DFT results

Rb2FeGeF6 in Immm
functional: HSE06
calculated smallest direct band-gap energy E_g,dir: 4.03 eV

cesium tetrafluoroarsenate(III) in P2_1
functional: HSE06
calculated smallest direct band-gap energy E_g,dir: 6.24 eV
calculated electronic band gap E_g with SOC included: 6.21 eV

CuMgCoF6 in C2/c
functional: HSE06
calculated smallest direct band-gap energy E_g,dir: 4.01 eV

C8H16N2O3 in P-1
functional: r2SCAN+rVV10
calculated smallest direct band-gap energy E_g,dir: 5.05 eV

C5H5AgO4 in C2/c
functional: r2SCAN+rVV10
calculated smallest direct band-gap energy E_g,dir: 3.56 eV

C14H21NO3Si in P-1
functional: HSE06
calculated smallest direct band-gap energy E_g,dir: 3.35 eV
calculated electronic band gap E_g with SOC included: 3.31 eV

C12H22BN in P21
functional: r2SCAN+rVV10
calculated smallest direct band-gap energy E_g,dir: 6.72 eV

Sr2SiS4 in Pnma
functional: r2SCAN+rVV10
calculated smallest direct band-gap energy E_g,dir: 3.43 eV
lab value: Sr2SiS4 (P21/m): optical gap 4.35 eV (roughly, the onset of absorption, at an unstated temperature, by diffuse reflectance, on a powder)

Rb2CrO3 in C2/c
functional: HSE06
calculated smallest direct band-gap energy E_g,dir: 3.47 eV

CsGaBiH in P3m1
functional: HSE06
calculated smallest direct band-gap energy E_g,dir: 0.34 eV
calculated electronic band gap E_g with SOC included: 0.00 eV

cotunnite-type barium iodide
functional: HSE06
calculated smallest direct band-gap energy E_g,dir: 4.19 eV
calculated electronic band gap E_g with SOC included: 3.84 eV
calculated minimum direct band gap with spin-orbit coupling: 3.84 eV

TlSrLaCuO5 in P4mm
functional: r2SCAN+U
calculated smallest direct band-gap energy E_g,dir: 1.86 eV
calculated electronic band gap E_g with SOC included: 1.12 eV